DFT results

With PET-MAD-S 1.6 (machine-learned potential), we obtain for Fr2HfH6 in P-3m1 (remark: without LO-TO splitting) a top zone-centre optical mode of 1570 cm^-1.

With HSE06, we obtain for ZnMg2Se2Te in No. 36 an average volume per atom of 27.3 A^3/atom.

With WC, we obtain for hcp Au a computed band gap of 0.00 eV. Experimentally, Au (phase not stated) has a band gap of 0 eV (a metal, no gap).

With PBEsol, we obtain for MnV5Si2 in No. 115 (-0.75% uniaxial deformation along [001]) an average volume per atom of 12.1 A^3/atom.

Calculations on Ni3CoFe4 in No. 123 with AM05 yield a magnetic moment of 1.69 Bohr magnetons per atom.

With PBEsol+D3(BJ), we obtain for CaZn in Pm-3m a C44 of 39.21 GPa, a νH of 0.238, a longitudinal acoustic velocity (polycrystalline average) of 4.478 km s⁻¹, a speed of sound (shear waves, polycrystal) of 2.627 km s⁻¹ and a Debye temperature from elastic constants of 308.4 K.

With PBEsol, we obtain for ZnMg3Se3Te in No. 25 a computed band gap of 1.53 eV.

With PBEsol, we obtain for V5ZrC4 in No. 156 (at the lattice parameters of ZrTi5C4) (remark: doubtful: a control may not isolate what it is meant to, or may not be quite as described) a DOS within ~0.2 eV of EF of 0.851 states/eV per atom.

With r2SCAN, we obtain for Li3N in No. 191 ((0001)-plane biaxial strain: +2%, cell clamped out of plane) an average nearest-neighbor distance ⟨dNN⟩ of 2.027 Å, a shortest Li–neighbor distance in the first coordination shell of 1.928 Å and a largest Li–ligand distance in the first coordination shell of 2.126 Å.

Calculations on AlGa4P5 in No. 119 (under 3 GPa pressure) with GFN1-xTB (tight binding) yield an average volume per atom of 21.4 A^3/atom.

With r2SCAN+SOC, we obtain for Mo5Ta2 in No. 12 a computed band gap of 0.00 eV.

Calculations on PdAs2O6 in No. 162 (biaxially strained by -0.5% in the (10-10) plane) with PBEsol yield a DOS within ~0.2 eV of EF of 0.436 states/eV per atom, a ΔE vs. the undeformed cell of 0.448 meV per atom and an average in-plane normal stress (+ tensile, − compressive) of -1.200 GPa.

With r2SCAN+rVV10, we obtain for MoO3 in No. 63 (-2% uniaxial deformation along [100]) a lattice parameter a of 3.674 Å, a b-axis lattice constant of 14.04 Å, a c-axis lattice parameter of 3.746 Å, a mass per unit volume of 4.945 g/cm³, an average nearest-neighbor distance ⟨dNN⟩ of 1.787 Å and a shortest O–neighbor distance in the first coordination shell of 1.669 Å. Measurements on unstrained MoO3 (rhombic, Pnma) find a density of 4.7 g/cm³.

Calculations on Sn2Ti3Zr3Si in No. 189 with PET-OMat-S (machine-learned potential) yield an E_f of -0.61 eV per atom.

With PBEsol, we obtain for AlInO3 in No. 161 (biaxially strained by -1% in the (10-10) plane) a ΔE vs. the undeformed cell of 2.084 meV per atom and an average in-plane normal stress (+ tensile, − compressive) of -3.286 GPa.

Calculations on InMo in P4/nmm with LDA yield a DOS within ~0.2 eV of EF of 0.514 states/eV per atom.

With HSEsol, we obtain for Sb4S3Se2Te in No. 156 a computed band gap of 0.63 eV.

Calculations on MoSe2 in No. 187 (under 0.5 GPa pressure) with r2SCAN+D3(BJ) yield a computed band gap of 1.28 eV. Measurements on MoSe2 (P-6m2) find an optical gap of 1.56 eV (film, 1 layer, micro-photoluminescence peak).

Calculations on SnCo4Nb8Sb3 in No. 8 with PET-OMat-S (machine-learned potential) yield a lowest ω_opt(Γ) (< 0 if imaginary) of 67.90 cm^-1.

Calculations on Mg2GdLi in I4/mmm with WC yield a DOS within ~0.4 eV of EF of 1.333 states/eV per atom and a largest single-site spin moment (m_max) of 7.208 Bohr magnetons.

Calculations on MgCd3Se4 in C2/m (+1% uniaxial strain along [100]) with r2SCAN yield an average volume per atom of 22.5 A^3/atom.

With PBEsol, we obtain for Ni2TeSe6 in No. 162 a mass per unit volume of 6.746 g/cm³, an average nearest-neighbor distance ⟨dNN⟩ of 2.469 Å, a lattice parameter a of 6.468 Å, a c-axis lattice parameter of 4.884 Å and a ⟨dNN⟩ (Ni site, 6-fold coordination) of 2.431 Å.

With PBEsol, we obtain for Al6Si5 in No. 167 (under 5 GPa pressure) a hole eff. mass (directional harmonic avg.) of 0.339 m_e.

Calculations on A15 PtCr3 (under 10 GPa pressure) with PBEsol+DMFT yield a largest lasting magnetic moment of any d shell in the paramagnetic regime of 0.494 Bohr magnetons, a largest unscreened (instantaneous) d-shell local moment of 2.083 Bohr magnetons and a mass enhancement m*/m of 1.517.